## Pb2ScNbO6 (P4/mmm, #123)
DFT (PBE) results
average volume per atom: 14 Å³/atom

## CuPt-ordered GaSb0.5As0.5 (R3m, #160)
DFT (LDA) results
average volume per atom: 25 Å³/atom

## LiZnF3 (Pnma, #62)
DFT (PBE) results
average volume per atom: 11 Å³/atom

## α-GeTe (R3m, #160), +0.75% biaxial strain in the (0001) plane
revPBE results
average volume per atom: 30 Å³/atom
observed: unstrained GeTe (Fm-3m): volume = 27.16 Å³/atom (diffraction)

## dhcp Pd
DFT (PBE) results
average volume per atom: 15 Å³/atom
observed: Pd (Fm-3m): volume = 14.71 Å³/atom (diffraction)

## ordered Hg0.75Zn0.25Se0.5Te0.25S0.25 (Pm, #6)
WC results
average volume per atom: 28 Å³/atom

## SbSeI (Pnma, #62), +0.5% uniaxial strain along [100]
PET-OMAD-S+D3(BJ) (machine-learned potential) results
average volume per atom: 28 Å³/atom
observed: unstrained SbSeI (Pnma): volume = 31.15 Å³/atom (diffraction)

## layered LiCoO2 (R-3m, #166)
DFT (PBEsol) results
average volume per atom: 8 Å³/atom
observed: volume = 8.04 Å³/atom (298 K, diffraction)

## PtAg (P63/mmc)
PET-OMat-S (machine-learned potential) results
average volume per atom: 16 Å³/atom

## Tl (P63/mmc), -1% biaxial strain in the (0001) plane
DFT (r2SCAN) results
remark: doubtful: the k-mesh, or the interpolation on it, may be too coarse
average volume per atom: 30 Å³/atom
observed: unstrained Tl (P63/mmc): volume = 28.04 Å³/atom (5 K, diffraction)

## ordered W0.75Mo0.25SeTe (Pmm2, #25), +2% uniaxial strain along [001]
PET-MAD-S 1.6+D3(BJ) (machine-learned potential) results
average volume per atom: 24 Å³/atom

## Cd5SnS2Se4 (P3m1, #156)
PBE+D3 results
average volume per atom: 28 Å³/atom

## HfSnGe2O8 (I-4m2, #119)
DFT (PBE) results
average volume per atom: 12 Å³/atom

## BiOI (Pnma, #62)
PBEsol+D3 results
average volume per atom: 24 Å³/atom
observed: BiOI (P4/nmm): volume = 24.34 Å³/atom (295 K, diffraction)

## ordered Mg0.5Zn0.5Te (P3m1, #156)
DFT (r2SCAN) results
average volume per atom: 31 Å³/atom

## SnC3 (P-6m2, #187)
PET-OMat-S+D3(BJ) (machine-learned potential) results
average volume per atom: 16 Å³/atom

## Li5MoNAs2 (P4/mmm, #123)
TPSS results
average volume per atom: 14 Å³/atom

## Sr2HfSnO6 (Fm-3m, #225)
DFT (PBEsol) results
average volume per atom: 14 Å³/atom

## ordered Hf0.5Zr0.5O2 (Cmmm, #65)
BLYP results
average volume per atom: 13 Å³/atom

## GaBAs2 (F-43m)
DFT (PBEsol) results
average volume per atom: 18 Å³/atom

## ScCu2 (I4/mmm, #139), +1.6% biaxial strain in the (001) plane
PET-MAD-S 1.6 (machine-learned potential) results
average volume per atom: 15 Å³/atom

## PtNi3Al4 (P4/mmm, #123)
DFT (PBE) results
average volume per atom: 13 Å³/atom

## ordered Sn0.25Ge0.75Se0.5Te0.5 (C2/m, #12)
MACE-MPA-0 (machine-learned potential) results
average volume per atom: 26 Å³/atom

## fluorite-type SnO2 (Fm-3m)
DFT (r2SCAN) results
average volume per atom: 11 Å³/atom
observed: SnO2 (P42/mnm): volume = 11.91 Å³/atom (diffraction)